TaSe5 [Cmcm] was studied in r2SCAN+rVV10, where its formation energy equals -0.43 eV/atom. In the lab, GeSe0.75S0.25 (alloy, Pnma) shows a band gap of 1.27 eV (nanostructure, diffuse reflectance). Within HSE06, monoclinic ordered GeSe0.75S0.25 [Pm, #6] is found to have a calculated lowest direct bandgap of 1.50 eV and a calculated Eg^SOC of 1.48 eV. YNiGe [I41md] was studied in r2SCAN, where its formation energy equals -0.81 eV/atom. rhombohedral Ba4ZrS6 [R-3c, #167] was studied in r2SCAN, where its net magnetization equals 0.00 Bohr magnetons per atom. Within r2SCAN+rVV10, triclinic ordered Hf0.25Ti0.75O2 [P-1, #2] is found to have a compression modulus of 189 GPa. Within r2SCAN+rVV10, the (10-10) surface of TlW3Te3 [P63/m] is found to have an E_surf of 0.28 J/m2. Within r2SCAN, Gd2Ti2O5Se2 [I4/mmm] is found to have a net magnetization of 0.00 Bohr magnetons per atom. orthorhombic VW(001) surface [Imma, #74] was studied in r2SCAN, where its E_surf equals 3.18 J/m2.